Computed values

Within DFT (PBEsol), Sc2Yb2O (P4/mmm) (8 GPa) is found to have a lattice parameter a of 4.660 Å, a unit cell dimension c of 4.212 Å, a mass per unit volume of 8.205 g cm⁻³, an average nearest-neighbor distance of 2.403 Å and an average Yb-site bond length (2 nearest neighbors) of 2.330 Å.
Within r2SCAN meta-GGA, VLuO3 perovskite is found to have a lattice parameter a of 5.643 Å, a lattice parameter b of 7.481 Å, a unit cell dimension c of 5.193 Å, a mass per unit volume of 8.300 g cm⁻³, an average nearest-neighbor distance of 2.021 Å and a minimum distance from Lu to its nearest neighbors of 2.183 Å. Measurements on it find a = 5.561 Å (quoted experimental value, on the paper's own axes).
Within HSE06+D3, alpha-CF4 (C2/c) (remark: doubtful: the pseudopotential, basis or grid may have caused an error) is found to have a lattice parameter a of 8.475 Å, a lattice parameter b of 4.284 Å, a unit cell dimension c of 8.365 Å and a mass per unit volume of 2.212 g cm⁻³. Experimentally, CF4 (C2/c) has a = 8.435, b = 4.32, c = 8.48 Å (diffraction, on the paper's own axes).
Within r2SCAN meta-GGA, GaIn3PAs3 (P3m1) ((0001) biaxial strain, ε = +1.5%) is found to have a lattice parameter a of 4.258 Å, a unit cell dimension c of 13.74 Å, a mass per unit volume of 5.157 g cm⁻³, an average nearest-neighbor distance of 2.559 Å, a minimum distance from P to its nearest neighbors of 2.564 Å and a longest P bond length in the first coordination shell of 2.590 Å.
Within DFT (PBEsol), ZnMgSe2 (P-6m2) (ε_[0001] = +1%, uniaxial) is found to have a lattice parameter a of 4.344 Å, a unit cell dimension c of 5.704 Å, a mass per unit volume of 4.412 g cm⁻³, an average nearest-neighbor distance of 2.508 Å, a minimum distance from Mg to its nearest neighbors of 2.508 Å and a longest Mg bond length in the first coordination shell of 2.852 Å.
TiMnRh2 (Pmmm) was studied in DFT (PBEsol), where its lattice parameter a equals 3.462 Å, its lattice parameter b equals 3.984 Å, its unit cell dimension c equals 4.002 Å, its mass per unit volume equals 9.285 g cm⁻³ and its average nearest-neighbor distance equals 2.639 Å.
Within r2SCAN meta-GGA, In3AlP4 (R-3m) is found to have a lattice parameter a of 3.808 Å, a unit cell dimension c of 37.39 Å, a mass per unit volume of 5.256 g cm⁻³ and an average nearest-neighbor distance of 2.668 Å.
W2S3Se (R3m) was studied in r2SCAN+D3(BJ), where its lattice parameter a equals 3.200 Å, its unit cell dimension c equals 75.41 Å, its mass per unit volume equals 8.085 g cm⁻³, its average nearest-neighbor distance equals 2.426 Å, its minimum distance from Se to its nearest neighbors equals 2.516 Å and its longest Se bond length in the first coordination shell equals 2.517 Å.
orthorhombic Bi2Se3 ((001) biaxial strain, ε = -0.75%) was studied in r2SCAN meta-GGA, where its lattice parameter a equals 12.26 Å, its lattice parameter b equals 4.105 Å, its unit cell dimension c equals 11.69 Å, its mass per unit volume equals 7.394 g cm⁻³, its average nearest-neighbor distance equals 2.768 Å and its minimum distance from Se to its nearest neighbors equals 2.715 Å. In experiments on Bi2Se3 (Pnma), a = 11.83, b = 4.09, c = 11.62 Å (diffraction, on the paper's own axes). In experiments on unstrained Bi2Se3 (hexagonal, R-3m), the density is 7.5 g/cm³ (298 K).
Within r2SCAN meta-GGA, Ag2SiO3 (P212121) (-0.8% uniaxial strain along [010]) is found to have a lattice parameter a of 4.559 Å, a lattice parameter b of 6.926 Å, a unit cell dimension c of 10.20 Å, a mass per unit volume of 6.019 g cm⁻³, an average nearest-neighbor distance of 1.821 Å and a minimum distance from Ag to its nearest neighbors of 2.145 Å. In experiments on Ag2SiO3 (P212121), a = 4.527, b = 7.108, c = 9.959 Å (diffraction, on the paper's own axes). In experiments on unstrained Ag2SiO3 (orthorhombic, P212121), the density is 6070 kg/m³.
Within DFT (PBEsol), Fe6AlGe (P-6m2) (no spin) is found to have a lattice parameter a of 4.992 Å, a unit cell dimension c of 3.984 Å, a mass per unit volume of 8.395 g cm⁻³ and an average nearest-neighbor distance of 2.456 Å.
Mo3HfN4 (C2/m) (ε_[001] = -2%, uniaxial) was studied in r2SCAN meta-GGA, where its lattice parameter a equals 12.41 Å, its lattice parameter b equals 2.952 Å, its unit cell dimension c equals 4.907 Å, its mass per unit volume equals 10.47 g cm⁻³, its average nearest-neighbor distance equals 2.168 Å and its minimum distance from Hf to its nearest neighbors equals 2.213 Å.
Sc4STe5 (C2/m) was studied in DFT (PBEsol), where its lattice parameter a equals 17.27 Å, its lattice parameter b equals 3.899 Å, its unit cell dimension c equals 7.993 Å, its mass per unit volume equals 5.369 g cm⁻³, its average nearest-neighbor distance equals 2.768 Å and its angle between the a and c axes of the conventional cell equals 102.4 degrees.
Co4NbTa (P63mc) (magnetic ordering: ferromagnetic) was studied in DFT (PBEsol), where its lattice parameter a equals 4.696 Å, its unit cell dimension c equals 7.654 Å, its mass per unit volume equals 11.58 g cm⁻³ and its average nearest-neighbor distance equals 2.470 Å.
Within r2SCAN meta-GGA, Ga5AlAs4Sb2 (P3m1) (+2.4% biaxial strain in the (0001) plane) is found to have a lattice parameter a of 4.206 Å, a unit cell dimension c of 20.19 Å, a mass per unit volume of 4.933 g cm⁻³, an average nearest-neighbor distance of 2.508 Å, a minimum distance from Al to its nearest neighbors of 2.537 Å and a longest Al bond length in the first coordination shell of 2.681 Å.
CuLaO3 (R-3c) ((0001) biaxial strain, ε = +0.5%) was studied in r2SCAN meta-GGA, where its lattice parameter a equals 5.524 Å, its unit cell dimension c equals 13.11 Å, its mass per unit volume equals 7.205 g cm⁻³, its average nearest-neighbor distance equals 2.058 Å, its minimum distance from Cu to its nearest neighbors equals 1.955 Å and its longest Cu bond length in the first coordination shell equals 1.955 Å. When unstrained CuLaO3 (trigonal, R-3c) is measured, a = 5.499, c = 13.217 Å.
AlGa2N2P (Imm2) ((010) biaxial strain, ε = -0.5%) was studied in r2SCAN meta-GGA, where its lattice parameter a equals 3.379 Å, its lattice parameter b equals 10.16 Å, its unit cell dimension c equals 4.769 Å, its mass per unit volume equals 4.572 g cm⁻³, its average nearest-neighbor distance equals 1.987 Å and its minimum distance from Ga to its nearest neighbors equals 1.966 Å.
Within r2SCAN meta-GGA, Al2Mo5Ti (P-4m2) is found to have a lattice parameter a of 4.972 Å, a unit cell dimension c of 4.933 Å, a mass per unit volume of 7.919 g cm⁻³ and an average nearest-neighbor distance of 2.549 Å.
Al2Fe3Mn (Cmmm) (2 GPa) was studied in DFT (PBEsol), where its lattice parameter a equals 3.994 Å, its lattice parameter b equals 11.92 Å, its unit cell dimension c equals 2.790 Å, its mass per unit volume equals 6.910 g cm⁻³, its average nearest-neighbor distance equals 2.400 Å and its minimum distance from Mn to its nearest neighbors equals 2.372 Å.
Within r2SCAN meta-GGA, La4SeS3O4 (Cm) (4 GPa) is found to have a lattice parameter a of 5.911 Å, a lattice parameter b of 13.12 Å, a unit cell dimension c of 5.907 Å, a mass per unit volume of 5.764 g cm⁻³, an average nearest-neighbor distance of 2.293 Å and a minimum distance from Se to its nearest neighbors of 2.218 Å.
Within r2SCAN+D3(BJ), C10H12P2 (P-1) (remark: doubtful: two programs disagree under rVV10) is found to have a lattice parameter a of 6.638 Å and a lattice parameter b of 7.661 Å.
Ti2Gd2O7 (C2/m) was studied in DFT (PBEsol), where its lattice parameter a equals 6.831 Å, its lattice parameter b equals 9.430 Å, its unit cell dimension c equals 5.218 Å, its mass per unit volume equals 5.260 g cm⁻³, its average nearest-neighbor distance equals 1.905 Å and its angle between the a and c axes of the conventional cell equals 101.2 degrees. Measurements on Ti2Gd2O7 (Fd-3m) find a density of 6660 kg/m³, or 6.66 g/cm³.
Within r2SCAN meta-GGA, FeMnO3 (P21/m) is found to have a lattice parameter a of 5.252 Å, a lattice parameter b of 2.901 Å, a unit cell dimension c of 6.881 Å, a mass per unit volume of 5.133 g cm⁻³, an average nearest-neighbor distance of 1.923 Å and an angle between the a and c axes of the conventional cell of 101.5 degrees. Experimentally, FeMnO3 (bixbyite, Ia-3) has a density of 5.032 g/cm³ (X-ray).
Within HSE06 hybrid DFT, Zn4HgSeTe4 (Cm) (6 GPa) is found to have a lattice parameter a of 21.87 Å, a lattice parameter b of 4.190 Å, a unit cell dimension c of 5.906 Å, a mass per unit volume of 6.692 g cm⁻³, an average nearest-neighbor distance of 2.519 Å and a minimum distance from Se to its nearest neighbors of 2.411 Å.
Within r2SCAN meta-GGA, W2NbTa (Pmmm) ((001) biaxial strain, ε = +3%) is found to have a lattice parameter a of 3.326 Å, a lattice parameter b of 4.685 Å, a unit cell dimension c of 4.427 Å, a mass per unit volume of 15.45 g cm⁻³, an average nearest-neighbor distance of 2.768 Å and a minimum distance from W to its nearest neighbors of 2.768 Å.
BaS (P63/mmc) was studied in HSE06 hybrid DFT, where its lattice parameter a equals 4.394 Å, its unit cell dimension c equals 7.728 Å, its mass per unit volume equals 4.353 g cm⁻³, its average nearest-neighbor distance equals 3.189 Å, its minimum distance from S to its nearest neighbors equals 3.189 Å and its longest S bond length in the first coordination shell equals 3.189 Å. In experiments on BaS (Fm-3m), the density is 4.25 g/cm³ (given as specific gravity).
Ag2CoSc3 (P4/mmm) was studied in DFT (PBEsol), where its lattice parameter a equals 3.183 Å, its unit cell dimension c equals 10.49 Å, its mass per unit volume equals 6.399 g cm⁻³, its average nearest-neighbor distance equals 2.812 Å, its minimum distance from Co to its nearest neighbors equals 2.701 Å and its longest Co bond length in the first coordination shell equals 2.701 Å.
Within HSE06+D3, ScHSSe (Cmc21) is found to have a lattice parameter a of 3.813 Å, a lattice parameter b of 18.09 Å, a unit cell dimension c of 5.073 Å, a mass per unit volume of 2.979 g cm⁻³ and an average nearest-neighbor distance of 2.004 Å.
Within r2SCAN meta-GGA, SnCdO3 (R-3c) ((0001) biaxial strain, ε = -2%) is found to have a lattice parameter a of 5.459 Å, a unit cell dimension c of 14.13 Å, a mass per unit volume of 7.628 g cm⁻³, an average nearest-neighbor distance of 2.070 Å, a minimum distance from Sn to its nearest neighbors of 2.048 Å and a longest Sn bond length in the first coordination shell of 2.048 Å. In experiments on unstrained SnCdO3 (perovskite type, Pnma), the density is 7.615 g/cm³ (X-ray cell volume).
PbCdSe2 (P3m1) (at 4 GPa) was studied in HSE06 hybrid DFT, where its lattice parameter a equals 4.238 Å, its unit cell dimension c equals 23.77 Å, its mass per unit volume equals 6.436 g cm⁻³, its average nearest-neighbor distance equals 2.696 Å, its minimum distance from Cd to its nearest neighbors equals 2.580 Å and its longest Cd bond length in the first coordination shell equals 2.646 Å.
Within DFT (PBEsol), CsCN (Cc) (0.5 GPa) is found to have a lattice parameter a of 8.141 Å, a lattice parameter b of 4.742 Å, a unit cell dimension c of 9.570 Å, a mass per unit volume of 2.996 g cm⁻³, an average nearest-neighbor distance of 1.826 Å and an average Cs-site bond length (8 nearest neighbors) of 3.358 Å. Experimentally, CsCN (Pm-3m) at ambient pressure has a density of 3.34 g/cm³.
Within r2SCAN meta-GGA, In8NAs4Sb3 (R3m) is found to have a lattice parameter a of 4.346 Å, a unit cell dimension c of 85.81 Å, a mass per unit volume of 5.670 g cm⁻³ and an average nearest-neighbor distance of 2.600 Å.